{"formula": "ordered BiSbSe0.5Te2.5", "case": "nanosheet", "xc": "HSE06", "E_vac − E_CBM [eV]": 4.34}
{"formula": "HgZn2Se3(100) surface", "sg": "Imm2, #44", "case": "8.2-Å-thick slab", "xc": "PBEsol", "E_vac − E_CBM [eV]": 4.27}
{"formula": "CuPt-ordered GaAlAs2", "sg": "R3m", "case": "(11-20) surface, 16.0 Å film", "xc": "BLYP", "VBM depth below vacuum [eV]": 4.81}
{"formula": "PbBr2", "sg": "P-3m1, #164", "case": "nanosheet, 2 layers thick", "xc": "PBE", "calculated direct gap E_g,dir [eV]": 2.787, "measured": "bulk PbBr2 (Pnma): optical gap 3.97 eV (8 K, polarized reflectance)"}
{"formula": "CdMg3F8", "sg": "C2/m", "case": "O substituting for F (site 3 of 3), 12.5% O", "xc": "SCAN", "net magnetic moment of the simulation cell (spin only) [Bohr magnetons]": 1, "largest on-site spin moment [Bohr magnetons]": 0.543}
{"formula": "ferroelectric LiNbO3", "sg": "R3c", "xc": "MACE-MPA-0+D3(BJ) (machine-learned potential)", "formation energy from the elements [eV atom⁻¹]": -2.68, "measured": "formation enthalpy -1342 kJ/mol (rhombohedral, powder, 298 K, oxide melt solution calorimetry with thermochemical cycle)"}
{"formula": "Ta3As2P", "sg": "Cmcm, #63", "xc": "PBEsol", "D_calc [g/cm3]": 12.16, "average nearest-neighbor distance [Å]": 2.553, "unit cell dimension a [Å]": 9.984, "b [Å]": 5.748, "lattice parameter c [Å]": 6.888, "avg. distance from As to its 6 NNs [Å]": 2.601}
{"formula": "K4HgP2", "sg": "R-3m", "case": "(11-20) surface, 11.2 Å film", "xc": "r2SCAN", "calculated band-gap energy [eV]": 0.94}
{"formula": "In2TaVO8", "sg": "Amm2, #38", "xc": "PBE", "atomic volume [Å^3/atom]": 14.8}
{"formula": "SnSi9", "sg": "Cm", "case": "neutral Si vacancy (site 3 of 9), 30-atom cell", "xc": "RPBE", "calculated electronic gap between occupied and empty levels [eV]": 0.000}
{"formula": "β1-Cu3Al", "case": "neutral Al-on-Cu antisite (next to 8 Cu), periodic cell with 32 atoms", "xc": "PBEsol", "DOS within ~0.4 eV of E_F [states/eV per atom]": 0.274}
{"formula": "FeSi-type CoSi", "case": "substitutional Bi on the Si site, 1/16 substitution", "xc": "PBE", "unit cell dimension a [Å]": 4.492, "⟨d⟩ from the doped site to its 13 NNs [Å]": 2.694, "ΔV_atom/V_atom [%]": 4.343}